First-principles data

Compound  Symmetry  Case  Functional  Remark  Result  experiment
Ta6AgPd3  Amm2  on the lattice of Ta6AgAu3  GGA-PBEsol  -  density of states within about 0.2 eV of the Fermi energy 0.677 states/eV per atom  -
trigonal Sc2GeSb2Te7  P-3m1  +1% (0001) biaxial strain  r²SCAN+rVV10  -  frequency of the lowest Γ-point optical mode (negative values denote imaginary frequencies) 14.02 cm-1  -
YIrInGa4  P4/mmm  -  HSE06  doubtful: differences from other cells or methods may come from unequal k-meshes, smearings or other settings  density of states within about 0.2 eV of the Fermi energy 0.260 states/eV per atom  -
monoclinic Sn2OBr2  C2/m  -  r²SCAN+rVV10  -  computed Eg^dir 2.608 eV  -
rhombohedral Hg7STe6  R-3m  -  r²SCAN  -  heat of formation -0.04 eV atom⁻¹  -
Na2In2SiGe3O12  P1  -  GGA-PBEsol  -  low-frequency dielectric constant 8.9  -
Ti2PtPdGa2  P-6m2  -  SCAN  -  density of states within about 0.2 eV of the Fermi energy 0.570 states/eV per atom  -
rhombohedral Hg2Zn4S5Se  R3m  -  LDA  -  conduction-band effective mass 0.08 m₀  -
monoclinic ordered Sr2Cd0.5Hg0.5As2  Cm  -1% (001) biaxial strain  DD-RSH-CAM+SOC  -  computed Eg^dir 0.900 eV  -
cubic CdSe  Fm-3m  +2.4% biaxial strain in (110), no Poisson relaxation  PBEsol+SOC  -  density of states within about 0.2 eV of the Fermi energy 0.335 states/eV per atom; average Fermi velocity 3.739 10⁵ m/s  -
monoclinic ordered Rb0.5Cs0.5IO3  Pm  -  r²SCAN  -  frequency of the lowest Γ-point optical mode (negative values denote imaginary frequencies) 43.28 cm-1; direction-averaged optical dielectric constant 3.240; mean long-wavelength refractive index 1.800  -
CoGaF6  R-3  -  CHGNet 0.3.0 (machine-learned potential)  without LO-TO splitting  top zone-centre optical mode 516 cm-1  -
monoclinic SnPt2Se6  C2/m  -  rVV10  -  heat of formation -0.35 eV atom⁻¹  -
monoclinic WTi2C3  Cm  -  r²SCAN+SOC  -  heat of formation -0.25 eV atom⁻¹  -
hexagonal Ti2V3CN4  P-6m2  -  r²SCAN  -  compression modulus 301 GPa  -
tetragonal IrGaO4  I41md  -  rMS-RPBEl  -  volume 10.6 A^3/atom  -
epsilon-FeSi  -  +2% (001) biaxial strain  PET-MAD-S 1.6 (machine-learned potential)  -  volume 11.0 A^3/atom  -
tetragonal SrMnGe  P4/nmm  -  AM05  -  density of states within about 0.2 eV of the Fermi energy 0.679 states/eV per atom; spin polarization near EF -31.53 %; largest atomic spin magnetic moment 2.265 μ_B  ordered moment = 3.29 μB (powder, for Mn, neutron diffraction)
orthorhombic AuCu4InSn2  Pmm2  -  r²SCAN  -  ρ 9.235 g/cm^3; average nearest-neighbor distance 2.576 Å; cell parameter a 4.167 Å; b-axis lattice constant 4.993 Å; c lattice constant 6.944 Å; average distance d_avg from Sn to the 6 nearest atoms 2.673 Å  -
CdHg3Se3Te  R3m  -  WC  -  heat of formation -0.27 eV atom⁻¹  -
PtCu2  Cmcm  -  GGA-PBEsol  -  density of states within about 0.2 eV of the Fermi energy 0.372 states/eV per atom  -
orthorhombic Sn3MgO4  Amm2  +3% shear deformation between [010] and [100]  HSE06  -  computed Eg^dir 2.943 eV  -
Hf2TiS6  P-3m1  -  HSE06+D3  -  cell parameter a 3.548 Å; c lattice constant 17.88 Å; ρ 5.088 g/cm^3; average nearest-neighbor distance 2.493 Å; smallest first-neighbour distance of titanium 2.446 Å; longest Ti–X distance (X = first-shell neighbor) 2.446 Å  -
rhombohedral Ga2Al2As3Bi  R3m  -  PET-OMAD-S (machine-learned potential)  -  heat of formation -0.23 eV atom⁻¹  -